First-principles data

We ran optB88-vdW on monoclinic WMo<sub>2</sub>Te<sub>6</sub> in C2/m, #12 (-1.2% (001) biaxial strain) (remark: doubtful: the average over energy may be far from the value at the Fermi level itself, and can even change the other way) and found that its density of states within about 0.2 eV of the Fermi energy is 0.516 states/eV per atom. We ran SCAN on trigonal PtSSe in P3m1, #156 (at 3 GPa) and found that its density of states within about 0.4 eV of the Fermi energy is 0.211 states/eV per atom. When cubic FeW<sub>3</sub> in Fm-3m, #225 is calculated with PBEsol, the calculated band gap is 0.0 eV. We ran PBEsol on trigonal TaNbSi<sub>3</sub>C<sub>5</sub> in P3m1, #156 and found that its density of states within about 0.2 eV of the Fermi energy is 0.346 states/eV per atom. When orthorhombic PbNb<sub>2</sub>O<sub>6</sub> in Pmma, #51 is calculated with GAM, the cell volume per atom is 15 A^3/atom. Experimentally, PbNb2O6 (R3m) has a volume of 13.62 Å³/atom (diffraction). We ran evGW0@PBEsol on monoclinic Ba<sub>2</sub>GeSe<sub>2</sub>S<sub>2</sub> in P2<sub>1</sub>/m, #11 (with the lattice vectors of Ba<sub>2</sub>SiSe<sub>2</sub>S<sub>2</sub>) and found that its calculated band gap is 3.1 eV. We ran r²SCAN on m-HfO<sub>2</sub> and found that its density is 10.24 g/cm^3, its ⟨d<sub>NN</sub>⟩ is 2.066 angstrom, its a is 5.093 angstrom, its b is 5.159 angstrom, its c-axis lattice parameter is 5.270 angstrom and its lattice parameter β (conventional cell) is 99.49 °. In the lab, it shows a density of 10.108 g/cm³ (monoclinic, baddeleyite type, 298 K, X-ray density) and a = 5.116, b = 5.172, c = 5.295 Å (on the paper's own axes). We ran r²SCAN+SOC on trigonal Pb<sub>3</sub>Sn<sub>3</sub>S<sub>4</sub>Se<sub>2</sub> in P3m1, #156 (-1% uniaxial deformation along [11-20]) and found that its σ (uniaxial, tension positive) is -0.458 GPa. We ran PET-OMat-S (machine-learned potential) on monoclinic Ga<sub>2</sub>Al<sub>2</sub>NP<sub>3</sub> in Cm, #8 (+2% (100) biaxial strain) and found that its strain energy is 9.049 meV/atom and its mean biaxial stress (tension positive) is 3.980 GPa. We ran r²SCAN on Ge2S3H2 in R-3 (+1.5% biaxial strain in the (0001) plane, other dimensions held) and found that its calculated smallest direct gap is 3.064 eV. When tetragonal Pb<sub>2</sub>SnTi<sub>3</sub>O<sub>9</sub> in P4/mmm, #123 (at 4 GPa) is calculated with HSE06, the calculated smallest direct gap is 2.320 eV. When rhombohedral Ru<sub>2</sub>Co<sub>4</sub>Cu in R3m, #160 is calculated with optPBE-vdW (remark: doubtful: it includes the strain energy of another functional's geometry), the formation enthalpy is 0.2 eV/atom. When orthorhombic ordered Cd<sub>0.75</sub>Mg<sub>0.25</sub>S<sub>0.5</sub>Te<sub>0.5</sub> in Pmm2, #25 ((100) biaxial strain, ε<sub>∥</sub> = +1.6%, ε<sub>⊥</sub> = 0) is calculated with r²SCAN, the electron band mass is 0.14 m_0. We ran PBEsol+D3(BJ) on tetragonal U<sub>2</sub>Cu<sub>4</sub>As<sub>5</sub> in I4/mmm, #139 and found that its density of states within about 0.4 eV of the Fermi energy is 1.020 states/eV per atom, its spin polarisation of the electronic states near the Fermi level is 59.11 % and its largest single-site spin moment (m<sub>max</sub>) is 1.450 Bohr magnetons. When tetragonal Ca<sub>5</sub>Cd<sub>4</sub>Sn in P4/mmm, #123 is calculated with PBEsol, the cell volume per atom is 27 A^3/atom. We ran PBEsol on monoclinic ordered In<sub>0.6</sub>Al<sub>0.4</sub>As<sub>0.4</sub>Sb<sub>0.6</sub> in Cm, #8 (-1% (001) biaxial strain) (remark: doubtful: the gap is so narrow that the bands may be crossed or inverted) and found that its calculated smallest direct gap is 0.092 eV. We ran WC on Mg2Cu4SiGeS6Se2 in Cm (at 15 GPa) and found that its calculated band gap is 1.1 eV. We ran PBEsol on monoclinic Ru<sub>2</sub>Co<sub>3</sub>Pd<sub>2</sub> in C2/m, #12 (with the lattice vectors of Fe<sub>2</sub>Co<sub>3</sub>Pd<sub>2</sub>) and found that its magnetic moment per atom is 0.6 μB/atom. When monoclinic NbMoS<sub>4</sub> in P2/m, #10 is calculated with r²SCAN+D3(BJ), the average distance from the Mo site to its 6 nearest neighbors is 2.428 angstrom. We ran PBEsol on monoclinic ordered Ga<sub>2</sub>S<sub>2</sub>Se<sub>0.5</sub>Te<sub>0.5</sub> in C2/m, #12 (at 6 GPa) and found that its cell volume per atom is 18 A^3/atom. When tetragonal La<sub>12</sub>Sn<sub>3</sub>Al in P4/mmm, #123 is calculated with r²SCAN+SOC, the density of states within about 0.4 eV of the Fermi energy is 1.155 states/eV per atom. When monoclinic Mn<sub>2</sub>FePtNi<sub>8</sub> in Cm, #8 is calculated with r²SCAN, the magnetic moment per atom is 1.4 μB/atom. We ran MACE-MPA-0 (machine-learned potential) on trirutile Ta<sub>2</sub>VO<sub>6</sub> (+2% (001) biaxial strain) (remark: not the ground state) and found that its strain energy is 9.066 meV/atom and its mean biaxial stress (tension positive) is 5.927 GPa. We ran TASK on BeZn5S4Te2 in R3 and found that its calculated smallest direct gap is 2.595 eV. We ran MACE-MPA-0+D3(BJ) (machine-learned potential) on orthorhombic WSnO<sub>4</sub> (shear strain of +2.4% between the [010] and [001] directions) and found that its strain energy is 1.025 meV/atom and its shear stress σ<sub>s</sub> is 0.964 GPa. We ran HSE06 on orthorhombic SrFe<sub>2</sub>O<sub>4</sub> in Imma, #74 and found that its polycrystalline transverse sound velocity is 3.564 km s⁻¹ and its Debye temperature derived from elastic moduli is 508.7 K. We ran HLE17 on monoclinic C<sub>8</sub>H<sub>2</sub>F<sub>4</sub>S<sub>4</sub> in C2/m, #12 (at 4.5 GPa) and found that its calculated smallest direct gap is 2.125 eV. We ran TPSS on CdSn4Te5 in I4/mmm and found that its calculated band gap is 0.0 eV. When La2AsPO8 in I-4 (-1% uniaxial strain along [100]) is calculated with PET-OMAD-S (machine-learned potential) (remark: doubtful: the cells may differ in a second way, such as a distortion that only some of them made, so their differences needn't come from the stated change), the cell volume per atom is 13 A^3/atom. When monoclinic CuBSSe in Cc, #9 (at 4 GPa) is calculated with PBEsol, the direction-averaged hole mass m<sub>h</sub> (harmonic mean) is 0.341 m_0. We ran OFR2 on Pd2Pt6In in Imm2 and found that its density of states within about 0.2 eV of the Fermi energy is 1.040 states/eV per atom. We ran r²SCAN on hexagonal SrNiO<sub>3</sub> in P6<sub>3</sub>/mmc, #194 (+1.6% (11-20) biaxial strain) (remark: doubtful) and found that its electron band mass is 1.42 m_0.